First-principles data

r²SCAN gives Y2RhSnSi (C2/m, No. 12) a volume of 21.8 Å³/atom.

In the lab, C5H5CuN3O6 (C2/c) shows a volume of 10.86 Å³/atom (293 K, diffraction). r2SCAN+rVV10 predicts that C5H5CuN3O6 (C2/c) has a volume of 10.3 Å³/atom.

r²SCAN gives EuAlTeO6 (P312, No. 149) a volume of 12.3 Å³/atom.

r²SCAN gives Na3InF6 (R-3, No. 148) a volume of 14.0 Å³/atom.